Ti3NbSi4 [Pmmm, no. 47]; PET-OMAD-S (machine-learned potential); lowest ω_opt(Γ) (< 0 if imaginary): -34.68 cm-1
tetragonal TiBaO3 [P4mm, no. 99], pressurized to 2 GPa; rigid-ion Morse (force field) (remark: doubtful); volume: 12.7 A^3/atom [expt.: TiBaO3 (P4mm) at ambient pressure: volume = 12.81 Å³/atom (298 K, diffraction)]